Computed values

[GGA-PBEsol] In2BP3 (space group #119): mean atomic volume = 20.1 Å^3/atom
[GGA-PBEsol] ordered Sc0.5In0.5N (space group #115), -1% biaxial strain in the (001) plane: polycrystalline P-wave velocity = 6.174 km/s, vt (polycrystal) = 2.840 km/s, Debye temperature ΘD from the average sound velocity = 389.2 K
[GGA-PBEsol] 3C-SiC (space group F-43m), at 15 GPa: lattice parameter a = 4.270 Å, ρ = 3.421 g/cc, average nearest-neighbor distance ⟨dNN⟩ = 1.849 Å, minimum first-shell coordination distance d_min of Si = 1.849 Å, distance from silicon to the furthest atom in its first coordination sphere = 1.849 Å, volume strain εV = -5.864 %; vs experiment: SiC (fcc, F-43m) at ambient pressure: a = 4.35 Å; SiC (β, cubic, F-43m) at ambient pressure: density = 3.21 g/cm³ (theoretical)
[GGA-PBEsol] RhTe (rhodium telluride) (space group #194): mean atomic volume = 19.5 Å^3/atom; vs experiment: volume = 19.51 Å³/atom (diffraction)
[GGA-PBEsol] Mo-Ni compound Mo3Ni (space group #221): lattice parameter a = 3.831 Å, ρ = 10.24 g/cc, average nearest-neighbor distance ⟨dNN⟩ = 2.709 Å
[PBEsol on HSE06 bands with spin–orbit coupling] ordered Ga0.5Al0.5N (space group #160): isotropic average of the electron mobility at T = 300 K = 1297 cm²/(V s), μe in the basal plane at 300 K = 1286 cm²/(V s), mobility of electrons parallel to the c axis at T = 300 K = 1320 cm²/(V s), direction-averaged hole drift mobility at 300 K = 60.44 cm²/(V s), in-plane (ab) hole mobility at 300 K = 82.66 cm²/(V s), c-axis μp at 300 K = 15.98 cm²/(V s); vs experiment: Ga0.5Al0.5N (alloy, P63mc): electron mobility = 74 cm²/(V s) (film, 4.4e+18 carriers per cm³, n-type, Si-In co-doped), electron mobility = 33.6 cm²/(V s) (film, doped, 1.4e+18 carriers per cm³, 295 K, Hall mobility, van der Pauw Hall effect); Ga0.5Al0.5N (alloy, wurtzite, P63mc): hole mobility = 2.7 cm²/(V s) (film, 2.2e+17 carriers per cm³, p-type, Mg-doped, on AlN/sapphire template)
[GGA-PBEsol] MoCu (space group P4/mmm): mean atomic volume = 13.3 Å^3/atom
[GGA-PBEsol] magnesite (MgCO3): mean atomic volume = 9.3 Å^3/atom; vs experiment: volume = 9.29 Å³/atom (diffraction)